DFT results

formula  space group  system  theory  remark  calculated bandgap [eV]  experimental value
monoclinic lanthanum(III) phosphate  -  start: r²SCAN  GW (G0W0 from r²SCAN)  -  9.10  band gap = 8.7 eV
AsKSn  #186  -  HSE06  -  0.81  band gap = 0.65 eV (powder, diffuse reflectance)
BeO₃Zn₂  #36  -  TASK  -  3.51  -
InNSc₂  #63  -  HSE06  -  0.00  -
AlO₄SiTl  #14  -  HSE06  -  4.77  -
CN₂Ti₃  #71  -  HSE06  -  0.00  -
S₃SbSc  #160  -  HSE06  -  1.64  -
B3 magnesium monosulfide  -  -  HSE06  -  4.59  -
Ag₈BeCd₃Ga₈S₃₂Zn₁₂  #1  -  r²SCANh  -  2.78  -
MoO₆Sc₂  #150  -  DD-RSH-CAM with spin-orbit coupling  -  4.45  -
AgLaO₄Ti  #129  -  G0W0 with spin-orbit coupling  -  3.07  -
Cd₃PbTe₁₂Zn₈  #1  -  DD-RSH-CAM with spin-orbit coupling  -  1.62  -
Mg₂₄NiTe₃₂Zn₇  #160  -  HSE06  -  1.94  -
chalcopyrite MgSiP2  I-42d  -  evGW0  -  2.43  band gap = 2.34 eV (chalcopyrite, UV-vis-NIR transmittance)
GdO₂Sc  #166  -  HSE06  -  0.59  -
SrTiTeO6  P-31c  -  DD-r²SCANH with spin-orbit coupling  -  5.66  -
Nd3N2SeBr  Pnma  -  HSE06  4f levels left out  1.91  -
NaO₆RuSr₃  #167  -  HSE06  -  2.93  -
In₇P₈S₈TiZn₈  #160  -  B3LYP  -  1.59  -
K₂O₃Pb₂  #199  -  evGW0  -  3.03  -
AgCdGaTe₃  #8  -  HSE06  -  0.71  -
CaSe₄Tb₂  #62  -  HSE06  4f levels left out  1.86  -
NaCl·2H₂O  #14  -  r²SCAN+rVV10  -  5.69  -
Cd₄Se₅Zn  #160  -  HSE06 with spin-orbit coupling  -  1.43  -